We ran SevenNet-l3i5+D3(BJ) (machine-learned potential) on TiGeO4 (No. 119) and found that its B0 is 181 GPa.
We ran DFT (PBEsol) on intermetallic Ti4IrAl5 (No. 123) and found that its mean atomic volume is 15.4 A^3/atom.
When the hafnium vanadium antimonide HfVSb (No. 139) is calculated with PET-MAD-S 1.6 (machine-learned potential), the mean atomic volume is 19.1 A^3/atom.
We ran DD-r²SCANH on CH7N7O4 (No. 7) (at 1 GPa) and found that its calculated direct gap Eg,dir is 5.684 eV.
When Y3Sc3AsTe5 (No. 8) is calculated with r2SCAN meta-GGA, the D(E) averaged from about 0.4 eV below to about 0.4 eV above EF is 0.493 states/eV per atom.
We ran DFT (PBEsol) on the vanadium chromium nitride V3CrN4 (No. 166) and found that its spin polarization ratio near the Fermi energy is 2.75 %.
When intermetallic CaIrGaSn (No. 36) is calculated with SevenNet-0 (machine-learned potential), the softest optical mode frequency at q = 0 (negative if unstable) is 60.08 cm⁻¹.
We ran HSE06+D3 on 1T-hafnium(IV) sulfide (No. 164) (uniaxially strained by -2% along [0001]) and found that its calculated direct gap Eg,dir is 2.839 eV, its directionally averaged hole effective mass (harmonic mean) is 0.767 m₀, its E_strain is 1.039 meV atom⁻¹ and its uniaxial stress (+ tensile, − compressive) is -0.568 GPa.
When FeCoPtMn5 (Pmm2) is calculated with DFT (PBEsol) (remark: doubtful), the D(E) averaged from about 0.2 eV below to about 0.2 eV above EF is 0.783 states/eV per atom, the spin polarization ratio near the Fermi energy is -11.70 % and the maximum local spin moment is 2.631 μ_B.
We ran PET-OMAD-S (machine-learned potential) on the lead silicide PbSi4 (No. 44) and found that its mean atomic volume is 23.2 A^3/atom.
We ran WC on the vanadium hafnium tantalum oxide VHfTaO6 (No. 102) and found that its D(E) averaged from about 0.4 eV below to about 0.4 eV above EF is 0.372 states/eV per atom, its spin polarization ratio near the Fermi energy is 99.99 % and its maximum local spin moment is 1.764 μ_B.
When the lead calcium tin oxide PbCaSn2O6 (No. 123) is calculated with PBEsol+D3 (remark: doubtful), the directionally averaged hole effective mass (harmonic mean) is 1.411 m₀.
We ran r2SCAN meta-GGA on the barium strontium zirconium oxide BaSr5ZrO8 (No. 71) and found that its me* is 0.61 m₀.
We ran PET-MAD-S 1.6 (machine-learned potential) on intermetallic ScZr2Au3Al3 (No. 38) and found that its softest optical mode frequency at q = 0 (negative if unstable) is 81.08 cm⁻¹.
When argentic oxide (No. 14) is calculated with r2SCAN meta-GGA, the unit-cell parameter a is 5.788 Å, the lattice parameter b is 3.524 Å, the unit-cell edge length c is 5.541 Å, the ρ is 7.614 g cm⁻³, the mean nearest-neighbour distance is 2.055 Å and the ∠(a, c) of the conventional cell is 107.0 °. When it is measured, the density is 7.4 g/cm³ (pycnometer).
We ran DFT (PBEsol) on ZnGa2SeTe3 (No. 5) and found that its formation enthalpy is -0.39 eV per atom.
We ran r2SCAN meta-GGA on intermetallic NbZn2Al (No. 123) and found that its mean atomic volume is 15.0 A^3/atom.
We ran MS1 on SbSe2 (C2/m) (-1% biaxial strain in the (001) plane) and found that its calculated direct gap Eg,dir is 1.092 eV.
When C10H2CuF12O4 (No. 2) (at 2 GPa) is calculated with r²SCAN+D3(BJ)-ATM, the mean atomic volume is 10.3 A^3/atom. Measurements on C10H2CuF12O4 (P-1) at ambient pressure find a volume of 12.02 Å³/atom (100 K, diffraction).
When Ir2Sb3N (No. 4) is calculated with SG4, the mean atomic volume is 20.3 A^3/atom.
When intermetallic V7Mo2 (No. 12) (+1.5% (100) biaxial strain) is calculated with DFT (PBEsol), the mean atomic volume is 13.7 A^3/atom.
When Mg2CdZnO4 (P3m1) (-1.2% biaxial strain in the (0001) plane) is calculated with PBEsol+D4, the directionally averaged hole effective mass (harmonic mean) is 0.923 m₀, the E_strain is 1.801 meV atom⁻¹ and the mean biaxial stress (tension positive) is -1.945 GPa.
When Lu6Cu2ZnAg3 (I4mm) is calculated with SevenNet-l3i5 (machine-learned potential) (remark: without LO-TO splitting), the top zone-centre optical mode is 122 cm⁻¹.
When NaCl3 (R-3m) (+1% uniaxial strain along [1-100]) is calculated with DFT (PBEsol) (remark: doubtful), the unit-cell parameter a is 4.392 Å and the unit-cell edge length c is 21.19 Å.